Calculated properties

Si2GeSn (R3m), +2.4% uniaxial strain along [1-100] | DFT-PBEsol (remark: without LO-TO splitting) | highest phonon wavenumber at q = 0 (without LO–TO splitting): 378 cm⁻¹
Sc2O2Te (I4/mmm) | RPBE | Voigt–Reuss–Hill shear modulus: 37.41 GPa | polycrystalline Young's modulus (Hill): 97.56 GPa | elastic tensor component C11: 195.2 GPa | elastic tensor component C12: 53.47 GPa | elastic tensor component C13: 33.40 GPa
Fe2PtNi (Pmm2) | DFT-r2SCAN | average volume per atom: 13 A^3/atom
ilmenite sodium metaniobate, uniaxial strain ε = -2% along [11-20] | optB86b-vdW | theoretical lowest direct band-gap energy E_dir: 4.005 eV; vs expt.: unstrained NaNbO3 (Pbcm): smallest direct gap = 4.45 eV (295 K, spectroscopic ellipsometry)
ordered Si0.5Ge0.5 (P3m1), uniaxial strain ε = +2.4% along [11-20] | PBE0 | theoretical bandgap energy: 1.4 eV; vs expt.: Si0.5Ge0.5 (alloy, amorphous): optical gap = 1.45 eV (film, hydrogenated a-Si,Ge:H, about 50 at.% Ge, glow discharge, Tauc plot)
NbWTe4 (P-6m2) | LDA (VWN) | density of states within about 0.2 eV of the Fermi energy: 0.574 states/eV per atom
CsCa4AsO3 (P-6m2) | MACE-MPA-0 (machine-learned potential) | compression modulus: 35 GPa
ordered Zn0.5Cd0.5Te (P-4m2), +2.4% isotropic strain within the (001) plane | DFT-r2SCAN | lowest optical phonon frequency at Γ (imaginary shown as negative): 46.73 cm⁻¹
HfZrCr4N6 (P3m1) | rSCAN | net magnetic moment μ: 0.8 μB/atom
SnSSe (P3m1), uniaxial strain ε = -1.2% along [1-100] | PBE+D3(BJ) (remark: doubtful) | orientationally averaged effective hole mass (harmonic average): 0.594 m_0
MoReS4, sheet, -3% biaxial strain in its plane | MACE-MPA-0 (machine-learned potential) | E_strain: 35.51 meV/atom | mean in-plane stress (σ_xx + σ_yy)/2 (negative in compression): -6.515 N/m
Li2MgIn (Fm-3m) | PET-MAD-S 1.6 (machine-learned potential) | lowest optical phonon frequency at Γ (imaginary shown as negative): 141.1 cm⁻¹